crystal  symmetry  system  theory  remark  result  observed
trigonal InAlP2  No. 156  Pb(In) center, 11.1% Pb  HSEsol  -  calculated maximum gap around the Fermi energy 0.740 eV; calculated E_gap (HOMO-LUMO) 0.348 eV; cell spin magnetic moment 1 μ_B; max. atomic spin moment ms 0.119 μ_B  Al0.5In0.5P (alloy, F-43m): smallest direct gap = 2.69 eV (film, 5 K)
monoclinic Mo4Se3Te5  No. 6  P(Te) center (site 2 of 5), 20% P  r2SCAN+D3(BJ)  -  length of lattice vector a 6.179 Å; b-axis lattice constant 3.395 Å; unit-cell edge length c 12.80 Å; average distance from the dopant site to its 3 nearest neighbors 2.396 Å; relative change in volume per atom -6.306 %  -
RuIrNiCu  Pmm2  (110) surface, 4.4 Å film  PBEsol  -  vacuum work function 5.12 eV  -
monoclinic YVS6  No. 6  isolated sheet, 2 layers  rVV10  -  calculated band-gap energy 0.00 eV  -
rhombohedral CaMgSi2O6  No. 148  -  LDA  -  enthalpy of formation -3.06 eV/atom  CaMgSi2O6 (diopside, C2/c): formation enthalpy = -3200.6 kJ/mol, or -3.3172 eV/atom (298 K, assessed for consistency with phase equilibria)
tetragonal LaFeSi(100) slab  No. 129  12.1 Å film  r2SCAN  doubtful  N(E) within ~0.2 eV of EF 0.961 states/eV per atom  -
hexagonal WN  No. 194  Nb(W) center (site 2 of 2), 1 in 16  SevenNet-0 (machine-learned potential)  -  substitutional energy -1.02 eV  -
BiSbSe2Te  R3m  sheet, 1 layer  PBE+D3(BJ)  -  enthalpy of formation -0.17 eV/atom  -